At the MACE-MPA-0+D3(BJ) (machine-learned potential) level, 3R-WS2 (R3m) (+4.5% shear strain between [11-20] and [0001]) (remark: without LO-TO splitting) shows a highest zone-center phonon of 428 cm-1. In the lab, unstrained WS2 (P63/mmc) shows a highest zone-centre phonon of 438.3 cm⁻¹ (powder, 300 K, infrared reflectance).
According to PBEsol, hexagonal Mo-Ni compound MoNi2 (P6/mmm) has a formation energy of -0.09 eV/atom.
According to mBEEF, tetragonal Hf-Ni-Al compound Hf4NiAl (I422) has a volume of 18.3 Å³/atom.
According to HSE06, cubic cobalt silicide (Co3Si) (Fm-3m) has a lowest optical phonon at the zone centre (negative if imaginary) of 190.4 cm⁻¹.
According to LDA, orthorhombic Hg2Zn2SSeTe2 (Fmm2) has a shear modulus (Hill average) of 19.99 GPa, a Young's modulus (Hill average) of 53.82 GPa, a highest zone-centre vibration of the computed cell of 276.3 cm⁻¹, an energy of mixing from Hg4SSeTe2 and Zn4SSeTe2 in the I-42m structure of 12.72 meV/atom, a Poisson's ratio (Hill average) of 0.346 and a longitudinal speed of sound in a polycrystal of 3.484 km/s.
At the PBEsol level, orthorhombic Ag-Sc-Zr compound AgScZr2 (Pmm2) shows a volume of 20.8 Å³/atom.
According to r²SCAN, BeCN2 (I-4m2) (-2% uniaxial strain along [001]) has a lowest optical phonon at the zone centre (negative if imaginary) of 371.9 cm⁻¹.
At the HISS level, triclinic W-Mo compound WMo2 (P-1) ((010) biaxial strain, ε = +3%) shows a calculated band gap of 0.00 eV.
At the LDA level, monoclinic Mg-Cd compound Mg2Cd (C2/c) shows a density of states within about 0.2 eV of the Fermi level of 0.322 states/eV per atom.
At the rev-vdW-DF2 level, monoclinic Mg-Zn-Cd compound Mg3ZnCd (Cm) (remark: doubtful: it includes the strain energy of another functional's geometry) shows an energy of mixing from Mg3Zn2 and Mg3Cd2 in the Immm structure of 8.736 meV/atom.
At the LDA level, orthorhombic Mo-Rh-Cu compound Mo2RhCu (Pmmm) shows a volume of 13.6 Å³/atom.
At the HSE06 level, ScSb (P63/mmc) shows a density of states within about 0.2 eV of the Fermi level of 0.145 states/eV per atom.
According to vdW-DF3-opt1, tetragonal B3P2Sb (P-4m2) has a formation energy of -0.05 eV/atom.
At the HISS level, tetragonal silver indium fluoride (Ag5InF8) (I-4) shows a volume of 13.6 Å³/atom.
At the PET-OMat-S (machine-learned potential) level, tetragonal Fe2Pb2OS2F2 (I4/mmm) (under 2 GPa) shows a volume of 16.8 Å³/atom.
At the HISS level, hexagonal Pt-Pd compound PtPd5 (P-6m2) shows a density of states within about 0.2 eV of the Fermi level of 1.478 states/eV per atom.